Computed values

trigonal ordered Ga₀.₅Al₀.₅N in P3m1, +0.5% biaxial strain in the (0001) plane by DFT-PBEsol -> energy relative to the unstrained cell 0.703 meV/atom, mean in-plane stress, positive in tension 2.191 GPa
trigonal In₅ScN₆ in P31m, on the lattice of In5AlN6 by DFT-PBEsol (remark: doubtful) -> hole mass (harmonic mean over directions) 0.381 m_e
FeNiZnSn in P4mm by rSCAN (remark: doubtful: it includes the strain energy of another functional's geometry) -> energy of formation 0.12 eV/atom
tetragonal KCo₂Se₂ in I4/mmm by PW91 -> density of states within about 0.2 eV of the Fermi level 0.754 states/eV per atom, spin polarisation near the Fermi level 35.17 %, largest spin moment on one atom 0.898 μB; vs observed: ordered moment = 0.72 μB (single crystal, for Co, SQUID-VSM magnetisation)
hexagonal CsLiS in P6₃/mmc by DFT-PBE -> volume 28.3 Å³/atom
Al2MnAg in P4/mmm by DFT-PBEsol -> density of states within about 0.2 eV of the Fermi level 0.469 states/eV per atom, mean Fermi velocity 4.006 10⁵ m/s, spin polarisation near the Fermi level -15.12 %, largest spin moment on one atom 2.049 μB
PbS, sheet by revPBE -> mean electron mass 0.15 m_e
monoclinic RuNi₃Ge₄ in Pm, +2.4% uniaxial strain along [001] by DFT-PBE -> calculated band gap 0.00 eV
monoclinic ordered W₀.₅Mo₀.₅O₃ in P2₁/m, +3% biaxial strain in the (001) plane, other dimensions held by HSE06@PBE -> calculated band gap 1.70 eV
trigonal ordered In₀.₅Ga₀.₅N in P3m1 by DFT-PBEsol -> volume 13.4 Å³/atom
orthorhombic IrWO₅ in Amm2, +1.6% biaxial strain in the (001) plane, other dimensions held by DFT-PBE -> mean distance to the nearest neighbour 1.927 Å, shortest distance from W to its first shell of neighbours 1.806 Å, longest distance from W to its first shell of neighbours 2.046 Å
double perovskite Cs₂AgInF₆ by DFT-PBE -> volume 19.7 Å³/atom